First-principles data

Be2UZrN4 (I-4) / DFT-r2SCAN / net moment: 0.25 μB per atom
AgFeCl₃ (Cc) / r²SCAN+rVV10 / net moment: 0.00 μB per atom
Rb₂CuRhCl₆ (C2/c) / HSEsol / net moment: 0.00 μB per atom
IrAsSe (P213) / DFT-r2SCAN / net moment: 0.00 μB per atom
BaS₃ (P2₁2₁2) / r²SCAN+rVV10 / net moment: 0.00 μB per atom
MgFe₂F₇ (P1) / r²SCAN+U (remark: the magnetic order is undecided) / net moment: 0.50 μB per atom
ZnTe (Pa-3) / DFT-PBE / net moment: 0.00 μB per atom
PtGeSe (Pca2₁) / DFT-r2SCAN / net moment: 0.00 μB per atom
FeB-type HfSi / DFT-PBE / net moment: 0.00 μB per atom
Li₂CoVO₄ (Pc) / r²SCAN+rVV10 / net moment: 0.25 μB per atom
KNaZnTe₂ (C2/m) / DFT-PBE / net moment: 0.00 μB per atom
SrFeH₈ (P4/nmm) / DFT-r2SCAN / net moment: 0.00 μB per atom
Cs₂Li₅Zn₂Cl₁₁ (C2) / DFT-r2SCAN / net moment: 0.00 μB per atom
Hg₃O₂(SO₄) (P1̄) / r²SCAN+rVV10 / net moment: 0.00 μB per atom
LaMnGe3 (P63/mmc) / DFT-PBE / net moment: 0.40 μB per atom
LiTa2W2B5 (P-1) / DFT-PBE / net moment: 0.00 μB per atom
AlSeI (Pmn2₁) / r²SCAN+rVV10 / net moment: 0.00 μB per atom
CuMnBr4 (I-4) / r²SCAN+U+rVV10 / net moment: 0.67 μB per atom
VFeCoGe (F-43m) / DFT-r2SCAN / net moment: 0.50 μB per atom [experiment: VFeCoGe (alloy, Im-3m): saturation moment per atom 0.4481 μB (100 K, magnetization isotherm to 3 T)]
KYBe4N4 (P4/mcc) / r²SCAN+rVV10 / net moment: 0.00 μB per atom
MnC₂O₅ (Fd3̄m) / r²SCAN+U+rVV10 / net moment: 0.62 μB per atom
Zn₃Fe₂O₆ (R3m) / r²SCAN+U / net moment: 0.00 μB per atom
RbLuTiO₄ (P4/nmm) / DFT-HSE06 / net moment: 0.00 μB per atom
CrO(OH) (R3m) / DFT-r2SCAN / net moment: 0.00 μB per atom